DFT results

## PbSnO₂ in P4/nmm, tetragonal, +0.8% biaxial strain in the (001) plane
PBE+D3(BJ) results
energy relative to the unstrained cell: 0.897 meV/atom
mean in-plane stress, positive in tension: 1.042 GPa

## CdS in F-43m, on the lattice of CdSe
DFT (PBE) results
mean distance to the nearest neighbour: 2.683 Å
mean distance from the S site to its 4 nearest neighbours: 2.683 Å

## orthorhombic magnesium silicon nitride
SevenNet-0 (machine-learned potential) results
volume: 10.8 Å³/atom

## A-type lanthanum oxide, -1% uniaxial strain along [1-100]
DFT (PBE) results
remark: doubtful
hole mass (harmonic mean over directions): 1.826 m_e

## NaZnO₄ in P2/m, monoclinic
DFT (PBEsol) results
shortest distance from Zn to its first shell of neighbours: 2.090 Å
longest distance from Zn to its first shell of neighbours: 2.099 Å

## VMoCl₆ in P3̄1m, trigonal
rVV10 results
lattice constant a: 6.106 Å
lattice constant c: 5.841 Å
density: 3.166 g/cm³
mean distance to the nearest neighbour: 2.409 Å
shortest distance from V to its first shell of neighbours: 2.405 Å
longest distance from V to its first shell of neighbours: 2.405 Å

## trigonal tellurium in P3₁21, trigonal
r²SCAN+D3(BJ) results
volume: 33.9 Å³/atom
measured: volume 33.77 Å³/atom (diffraction)

## LiGaO2 in Pna21, -1.5% uniaxial strain along [010]
HSE06@PBE results
calculated smallest direct gap: 5.051 eV
measured: unstrained LiGaO2 (orthorhombic, Pna21): band gap 5.6 eV